Computed values

crystal & space group & system & measured & method & remark & ω$_{max}$(Γ) [cm-1] \\
\hline
ordered Ba$_{0.5}$Ca$_{0.5}$AuAg & P$\bar{3}$m1 & - & - & PET-OMAD-S (machine-learned potential) & without LO-TO splitting & 176 \\
AgGeBi & P3m1 & on the lattice of AuGeBi & - & PET-OMat-S (machine-learned potential) & doubtful: it relaxed to a cell whose proportions differ from the given one's by over 8%; without LO-TO splitting & 156 \\
NaLiCdO$_{2}$ & C2/m & (001) in-plane biaxial strain of +2.25% & - & DFT (r2SCAN) & without LO-TO splitting & 551 \\
Cs$_{2}$SrPb$_{2}$Se$_{4}$ & C2/m & (001) biaxial strain, ε$_{∥}$ = -1.5%, ε$_{⊥}$ = 0 & - & DFT-PBEsol & without LO-TO splitting & 178 \\
In4AlGaP2As4 & Cm & - & - & DFT (r2SCAN) & without LO-TO splitting & 356 \\
enargite (Cu$_{3}$AsS$_{4}$) & - & (100) biaxial strain, ε$_{∥}$ = +1%, ε$_{⊥}$ = 0 & - & DFT-PBEsol & without LO-TO splitting & 332 \\
Ga$_{2}$Te$_{5}$ & I4/m & [100] axis strained uniaxially by +2.25% & - & HSE12 & without LO-TO splitting & 240 \\
Ti$_{2}$CuAl$_{5}$ & Cmmm & - & - & PET-MAD-S 1.6 (machine-learned potential) & without LO-TO splitting & 394 \\
KCN & Pmmn & +6.75% shear strain between [001] and [100] & - & r2SCAN+D3(BJ) & without LO-TO splitting & 2143 \\
GePtO$_{4}$ & I4$_{1}$md & - & - & SevenNet-l3i5 (machine-learned potential) & without LO-TO splitting & 747 \\
Pb3SnSTe3 & R3m & - & - & DFT (LDA) & without LO-TO splitting & 186 \\
CrNi$_{2}$Ag & P4/mmm & - & - & DFT-PBEsol & without LO-TO splitting & 306 \\
HfSnO$_{4}$ & Cmmm & - & - & DFT (r2SCAN) & without LO-TO splitting & 785 \\
ZrSc$_{2}$Pt$_{3}$Pd$_{3}$In$_{3}$ & Imm2 & - & - & DFT-PBEsol & without LO-TO splitting & 226 \\
ordered LiHgP$_{0.5}$Sb$_{0.5}$ & R3m & [1$\bar{1}$00] axis strained uniaxially by -1% & - & DFT-PBEsol & without LO-TO splitting & 302 \\
Rb$_{4}$H$_{4}$TeS$_{3}$ & Cm & - & - & DFT (r2SCAN) & without LO-TO splitting & 4282 \\
Ta$_{6}$O & C2/m & (001) in-plane biaxial strain of -1.2% & - & SevenNet-0 (machine-learned potential) & without LO-TO splitting & 334 \\
NbN & I4$_{1}$md & (001) biaxial strain, ε$_{∥}$ = +2.4%, ε$_{⊥}$ = 0 & - & DFT-PBEsol & without LO-TO splitting & 560 \\
Sc2SbBi & P63/mmc & +1.5% biaxial strain in the (0001) plane & - & hybrid DFT (HSE06) & without LO-TO splitting & 258 \\
Li$_{2}$SnO$_{3}$ & Cmmm & under uniaxial strain of +2.4% in the [100] direction, other dimensions fixed & - & PET-OMat-S (machine-learned potential) & without LO-TO splitting & 586 \\
GeTa$_{3}$C$_{3}$Sn & Amm2 & - & - & DFT-PBEsol & without LO-TO splitting & 641 \\
YZn3Ru2 & Cmmm & on the lattice of YZn3Co2 & - & DFT (r2SCAN) & without LO-TO splitting & 315 \\
CaMg$_{2}$Ag$_{2}$ & I4/mmm & (100) biaxial strain, ε$_{∥}$ = +2%, ε$_{⊥}$ = 0 & - & DFT-PBEsol & without LO-TO splitting & 266 \\
La$_{2}$InSi & Amm2 & - & - & DFT-PBEsol & without LO-TO splitting & 253 \\
Pd$_{4}$AuSn & C2/m & [001] axis strained uniaxially by +1.5% & - & hybrid DFT (HSE06) & without LO-TO splitting & 198 \\
ScMoSnN & P$\bar{6}$m2 & - & - & DFT-PBEsol & without LO-TO splitting & 594 \\
YIrAl$_{2}$ & Cmcm & - & - & DFT-PBEsol & without LO-TO splitting & 352 \\
PbGe8Si3 & P3m1 & - & - & vdW-DF2 & without LO-TO splitting & 342 \\
HgY & Pm$\bar{3}$m & - & - & DFT (LDA) & without LO-TO splitting & 105 \\
tiemannite (HgSe) & - & under uniaxial strain of -1.5% in the [111] direction, other dimensions fixed & unstrained HgSe (F-43m): highest zone-centre phonon 133 cm⁻¹ (90 K, Raman scattering) & DFT-PBEsol & without LO-TO splitting & 130 \\
Cu2MgGeS2Te2 & Fmm2 & on the lattice of Cu2CdGeS2Te2 & - & SevenNet-l3i5 (machine-learned potential) & without LO-TO splitting & 289 \\
ordered Mg$_{0.2}$Zn$_{0.8}$S$_{0.8}$Te$_{0.2}$ & R3m & - & - & DFT-PBEsol & without LO-TO splitting & 374 \\